Calculated properties

Q: What does HSE06+D3 give for C5H4N2O3S2 (P-1) (at 1 GPa)?
A: The a is 5.730 angstrom, the b lattice parameter is 7.288 angstrom, the cell length c is 8.852 angstrom, the mass per unit volume is 2.016 g/cc, the avg. NN distance rNN is 1.230 angstrom and the shortest N–neighbor distance in the first coordination shell is 1.011 angstrom.
In experiments on C5H4N2O3S2 (P-1), a = 5.833, b = 7.459, c = 9.197 Å (293 K, X-ray diffraction, on the paper's own axes).

Q: What does PET-OMAD-S (machine-learned potential) give for orthorhombic Ca3MgZn3 (Imm2)?
A: The arithmetic mean of the Voigt and Reuss shear moduli is 15.68 GPa, the E_VRH is 40.40 GPa, the polycrystalline Poisson's ratio ν (Hill average) is 0.288, the longitudinal sound speed in the polycrystalline material is 4.034 km/s, the aggregate shear-wave velocity VS is 2.201 km/s and the Debye temperature from elastic constants is 250.1 K.